DFT results

DFT (PBEsol) predicts that orthorhombic CdBe$_2$S$_2$Se (Imm2, No. 44) (+1.6% uniaxial strain along [100]) (remark: without LO-TO splitting) has a highest zone-center phonon of 559 cm⁻¹. PET-OMAD-S (machine-learned potential) predicts that monoclinic PbPtS$_3$Se (C2/m, No. 12) has a volume of 23.9 Å³ per atom. r2SCAN meta-GGA gives rhombohedral BaRhAg$_2$ (R3m, No. 160) a density of states within about 0.2 eV of the Fermi level of 0.430 states/eV per atom, a mean Fermi velocity of 6.263 10⁵ m/s, a Drude plasma energy (mean over directions) of 4.276 eV, a Drude plasma energy (in the basal plane) of 4.962 eV, a Drude plasma energy (along c) of 2.370 eV and a resistivity times mean free path, ρλ (mean over directions) of 17.62 10⁻¹⁶ Ω m². r2SCAN meta-GGA predicts that LaInSiGe (P3m1) has a density of 6.017 g/cm³, a mean distance to the nearest neighbour of 2.764 Å, a lattice constant a of 4.384 Å, a lattice constant c of 11.75 Å, a mean distance from Si to its 3 nearest neighbours of 2.594 Å and a mean distance from Ge to its 3 nearest neighbours of 2.612 Å. DFT (PBEsol) gives tetragonal Y$_3$Ir$_2$Au (P4/mmm, No. 123) a phonon-limited resistivity at 300 K of 13.6 μΩ cm. r2SCAN meta-GGA gives tetragonal AlN (aluminium nitride) (P4$_2$/mnm, No. 136) (-1.5% uniaxial strain along [110]) a volume of 10.7 Å³ per atom. As measured, unstrained AlN (P63mc) has a volume of 10.43 Å³/atom (diffraction). r2SCAN meta-GGA gives rhombohedral Hf$_2$ZnN (R$\bar{3}$m, No. 166) a formation energy of -1.05 eV per atom. r2SCAN meta-GGA gives trigonal MoSiGe (P3$_2$12, No. 153) a volume of 14.1 Å³ per atom. DFT (PBEsol) gives Ga2Al2N3P (P3m1) (remark: without LO-TO splitting) a highest zone-center phonon of 715 cm⁻¹. r2SCANh predicts that trigonal SrClI (P3m1, No. 156) has a calculated band gap of 5.34 eV. r2SCAN+D3(BJ) gives H4NI (P4/nmm) (remark: without LO-TO splitting) a highest zone-center phonon of 3262 cm⁻¹. r2SCAN meta-GGA gives HfFe5 (F-43m) (at 5 GPa) a volume of 13.0 Å³ per atom. SOGGA predicts that orthorhombic TlGaAl$_3$As$_5$ (Imm2, No. 44) has an electron effective mass of 0.05 electron masses. PET-OMAD-S (machine-learned potential) gives orthorhombic KGaS$_3$ (Cmc2$_1$, No. 36) a lowest optical phonon at the zone centre (negative if imaginary) of -25.28 cm⁻¹. DFT (PBEsol) predicts that rhombohedral Cd$_2$YBiO$_6$ (R3, No. 146) has an electron effective mass of 0.25 electron masses. DFT (PBEsol) predicts that tetragonal Sc$_2$Ag$_3$ (I4/mmm, No. 139) has a volume of 18.6 Å³ per atom.